First-principles data

Formula; Symmetry; System; Functional; Remark; Result; measured
Ti3Nb3C4Si2; P3m1; -; r2SCAN; -; "D_calc 5.806 g/cc; average distance from each atom to its closest neighbor 2.239 angstrom; a-axis length 3.129 angstrom; unit-cell edge length c 17.76 angstrom; first-shell ⟨d⟩ at the Nb site 2.228 angstrom"; -
ScIrCoAl; F-43m; -; r2SCAN-L; -; formation energy -0.78 eV/atom; -
CaFe2S4; I4/m; -; r2SCAN; without LO-TO splitting; highest Γ-point phonon frequency 391 cm^-1; -
SbN9; R-3; at p = 8 GPa; r2SCAN+D3(BJ); -; calculated energy band gap 2.25 eV; -
Zr2Co; I4/mcm; -; r2SCAN; -; "a-axis length 6.296 angstrom; unit-cell edge length c 5.566 angstrom; D_calc 7.267 g/cc; average distance from each atom to its closest neighbor 2.708 angstrom"; a = 6.36, c = 5.509 Å (polycrystal, powder XRD)
Mg2HgZn3O6; P3m1; -; HSE06; -; calculated smallest direct gap 1.198 eV; -
Ti2Au3; P4/nmm; -; MACE-MPA-0 (machine-learned potential); -; V/N 17.1 Å^3/atom; -
LaPdGaN; P4/nmm; -; optB88-vdW; -; average DOS within approximately ±0.2 eV of the Fermi level 0.325 states/eV per atom; -
La2Se; Cmc21; -; LDA; -; average DOS within approximately ±0.4 eV of the Fermi level 1.306 states/eV per atom; -
scheelite-type strontium molybdate; -; -; HSE06+BSE; -; "ground-state direct-exciton binding energy 1.750 eV; excitation energy of the lowest-lying bright excitonic state 3.851 eV; index of refraction n at a wavelength of 589 nm accounting for electron-hole attraction 2.022"; refractive index 1.91 (at 589 nm)
InGaAl2P4; P-42m; [001] axis strained by +2.4%, remaining dimensions unchanged; r2SCAN; -; lowest zone-center optical phonon frequency (negative if imaginary) 83.51 cm^-1; -
LiBeP; P4/nmm; -; PBEsol; -; "lowest zone-center optical phonon frequency (negative if imaginary) 196.0 cm^-1; lattice thermal conductivity at 300 K, averaged over x, y and z 10.03 W m-1 K-1; phonon thermal conductivity perpendicular to the c-axis at 300 K 12.23 W m-1 K-1; c-axis component of the lattice thermal conductivity tensor at 300 K 5.615 W m-1 K-1; κl,avg (300 K, no isotope scattering) 10.13 W m-1 K-1"; -
ZrInSi2; P4/mmm; -; PBEsol; without LO-TO splitting; highest Γ-point phonon frequency 249 cm^-1; -
Na2YSbTe4; P2/m; -; rSCAN; doubtful: it includes the strain energy of another functional's geometry; formation energy -1.04 eV/atom; -
MgHg3SeTe3; R3m; +1.6% biaxial strain in the (0001) plane; r2SCAN; -; (0001) out-of-plane strain -1.306 %; -
CuAlSnSe4; I-4; biaxial ε∥ = +1%, (001) plane; HSE06; -; "a-axis length 5.717 angstrom; unit-cell edge length c 11.00 angstrom; D_calc 4.850 g/cc; average distance from each atom to its closest neighbor 2.438 angstrom; distance from aluminum to the closest atom in its first coordination shell 2.409 angstrom; distance from aluminum to the furthest atom in its first coordination sphere 2.409 angstrom"; -